DFT results

crystal & space group & system & functional & remark & result & experimental value \\
\hline
Be$_{3}$B$_{2}$O$_{6}$ & No. 136 & -1% strain applied along the [100] axis & HSE06@PBE & - & theoretical energy gap 9.60 eV & - \\
C & - & two-dimensional structure, uniaxially strained in-plane by -2%, normal to a shortest lattice vector & hybrid DFT (HSE06) & - & theoretical energy gap 0.00 eV & - \\
Zn2PbBi & Pm & - & PET-OMat-S (machine-learned potential) & doubtful & atomic volume 24.5 Å³ per atom & - \\
RuSi & No. 216 & - & DFT (PBE) & - & relative energy E$_{rel}$ (reference: P213 structure) 922.3 meV atom⁻¹ & - \\
ordered MgCuSi$_{0.5}$Ge$_{0.5}$O$_{4}$ & No. 44 & ε$_{biax}$ = +2.4% in the (100) plane & DFT (PBEsol) & doubtful & strain energy E$_{s}$ 10.75 meV atom⁻¹ & - \\
zircon-type YVO$_{4}$ & - & - & PET-OMAD-S (machine-learned potential) & without LO-TO splitting & ω$_{max}$(Γ) 889 cm^-1 & highest zone-centre phonon 890 cm⁻¹ (spontaneous Raman) \\
AuCuO$_{4}$Cl$_{2}$ & - & two-dimensional structure & DFT (PBE) & - & theoretical energy gap 0.87 eV & - \\
In$_{3}$Cu$_{5}$O$_{4}$ & No. 6 & - & SevenNet-l3i5 (machine-learned potential) & doubtful: it relaxed to a cell whose proportions differ from the given one's by over 8% & atomic volume 16.3 Å³ per atom & - \\
VPtS$_{2}$Se$_{2}$ & No. 164 & - & PBE+D3(BJ) & - & atomic volume 18.6 Å³ per atom & - \\
YLuF$_{6}$ & No. 10 & - & DFT (r2SCAN) & - & lowest zone-centre optic mode frequency (negative when imaginary) -30.74 cm^-1; mean high-frequency relative permittivity 2.310; isotropically averaged refractive index n(λ → ∞) 1.520 & - \\
Al$_{3}$PAs$_{2}$ & No. 156 & - & revPBE & - & harmonic average of the effective mass of holes over crystal directions 0.275 m0 & - \\
Sr$_{4}$As$_{2}$O & No. 139 & - & DFT (LDA) & - & atomic volume 26.0 Å³ per atom & - \\